When Pt₃ZrTeSe₇ (#156) (+3% [11-20] uniaxial strain, lateral dimensions fixed) is calculated with HSE06+D3(BJ), the computed bandgap is 0.0 eV. We ran r2SCAN+rVV10 on NbW2Se4Te2 (P3m1) and found that its a-axis length is 3.385 Å, its unit-cell parameter c is 21.15 Å, its mass per unit volume is 8.164 g/cm^3 and its avg. NN distance rNN is 2.624 Å. We ran r2SCAN on Bi6O8S (R-3) and found that its reciprocal of the direction-averaged inverse hole effective mass is 1.666 m0. We ran r2SCAN on Zr4N3 (Cmmm) (+2.4% biaxial strain in the (001) plane, other dimensions held) and found that its avg. NN distance rNN is 2.294 Å, its shortest N nearest-neighbour distance is 2.274 Å and its maximum distance from N to its first-shell neighbors is 2.348 Å. When BaCuPS4 (I-4) is calculated with PBEsol, the E_f is -0.8 eV atom⁻¹. When Na₃NiO₂ (#136) (ferromagnetic (001) sheets with alternating magnetization) is calculated with r2SCAN (remark: doubtful: it includes the strain energy of another functional's geometry), the ΔE relative to the ferromagnetic (FM) start is 4.05 meV per Ni atom. We ran r2SCAN on CrMn₂Ni (#225) (remark: doubtful: the cell is unstable against strain in DFT) and found that its bulk elastic modulus is 136 GPa. Experimentally, ZnCN2 (I-42d) has a band gap of 4.32 eV (indirect gap). We ran PBEsol+SOC on ZnCN₂ (#194) and found that its computed bandgap is 1.7 eV. When Bi₂OS₂ (#129) is calculated with HSE06+D3, the V/N is 22 Å³/atom. We ran PET-OMat-S (machine-learned potential) on Ru₄Cu₃Al₃ (#8) ((001) biaxial strain, ε = +0.8%) and found that its strain energy is 0.705 meV per atom and its average in-plane stress (tensile positive) is 0.981 GPa. When EuPt (#194) is calculated with HISS, the transverse acoustic velocity vT in polycrystalline form is 1.581 km/s and the Debye temperature derived from elastic moduli is 176.0 K. We ran PBEsol+DMFT on HfZrIr₂Co₂In₂ (#115) and found that its largest local d moment surviving at long times in the paramagnet is 0.802 Bohr magnetons, its max. instantaneous d moment is 1.552 Bohr magnetons and its ratio of the quasiparticle effective mass to the band mass is 2.465. When Zr3TiO8 (Cmmm) is calculated with r2SCAN, the computed bandgap is 3.0 eV. When PS₃F (#7) is calculated with LDA, the reciprocal of the direction-averaged inverse hole effective mass is 1.439 m0. We ran PET-OMAD-S (machine-learned potential) on W2NbAl5 (I4/mmm) and found that its E_f is -0.1 eV atom⁻¹. We ran PET-OMat-S (machine-learned potential) on Pt₅PbP (#123) ((110) biaxial strain, ε = -2.4%) and found that its V/N is 16 Å³/atom. When LaAu₃O₄ (#223) is calculated with TM, the V/N is 15 Å³/atom. We ran HSE06 on YAgCuGa (F-43m) and found that its computed bandgap is 0.0 eV. When Cu4ZnCdAl2Te8 (Amm2) (-1% biaxial strain in the (001) plane) is calculated with SevenNet-0 (machine-learned potential), the strain energy is 0.599 meV per atom and the average in-plane stress (tensile positive) is -0.340 GPa. We ran PBEsol on Mg₂Sc₃MnS₈ (#166) (at p = 2 GPa) and found that its a-axis length is 7.370 Å, its unit-cell parameter c is 17.86 Å, its mass per unit volume is 2.934 g/cm^3, its avg. NN distance rNN is 2.430 Å, its shortest Sc nearest-neighbour distance is 2.525 Å and its maximum distance from Sc to its first-shell neighbors is 2.545 Å. We ran LDA on SnMo₂S₃Se₃ (#156) (remark: doubtful: it includes the strain energy of another functional's geometry) and found that its E_f is -0.6 eV atom⁻¹. When BaSrHg₂Sb₂ (#164) is calculated with PET-MAD-S 1.6 (machine-learned potential), the V/N is 32 Å³/atom. When Si₂CN₄ (#41) ((010) biaxial strain, ε = -4.5%) is calculated with HSE06+BSE, the electron–hole binding energy of the lowest direct excitonic state is 1.141 eV and the index of refraction n at a wavelength of 589 nm accounting for electron-hole attraction is 1.891. When W₄ReMo₃Sn₄ (#38) ((100) biaxial strain, ε = -1.5%) is calculated with PBEsol, the DOS near EF (about ±0.4 eV) is 0.424 states/eV per atom, the strain energy is 9.306 meV per atom and the average in-plane stress (tensile positive) is -5.687 GPa.